r²SCAN predicts that rhombohedral NiPtF6 in R-3 (-0.75% biaxial strain parallel to (10-10)) has a net spin moment of 0.25 μB per atom. Experiment gives unstrained NiPtF6 (LiSbF6 type, R-3) a saturation moment per atom of 0.136 μB (4.2 K, magnetization vs 1/H).
HSE gives CdZn3S4 in Amm2 (+1.6% biaxial strain in the (001) plane) a calculated minimum vertical band gap of 2.812 eV. Experiment gives Cd0.25Zn0.75S (alloy, P63mc) a band gap of 3.2 eV (film, optical absorption).
r²SCAN+rVV10 predicts that rhombohedral Mn3Te4 in R-3m has a ΔHf of -0.47 eV/atom.
HSEsol gives cubic Y3FeSb in Pm-3m a frequency of the lowest Γ-point optical mode (negative values denote imaginary frequencies) of 79.62 1/cm.
GGA-PBEsol predicts that tetragonal Ni4BP in P4/mmm has an elastic stiffness constant C33 of 308.6 GPa, an elastic stiffness constant C44 of 59.01 GPa, a directionally averaged bare plasma frequency of 5.960 eV, a bare in-plane plasma frequency ωp,ab of 5.353 eV, a c-axis unscreened plasma energy of 7.018 eV and an orientation-averaged ρλ product of 8.084 10⁻¹⁶ Ω m².
r²SCAN gives trigonal MgZn3O4 in P3m1 a V/N of 11.9 Å3/atom.
GGA-PBEsol gives tetragonal MgGa2Ge in P4/mmm a frequency of the lowest Γ-point optical mode (negative values denote imaginary frequencies) of 66.10 1/cm.
GFN1-xTB (tight binding) predicts that trigonal GeSiC in P3m1 has a frequency of the lowest Γ-point optical mode (negative values denote imaginary frequencies) of 38.61 1/cm.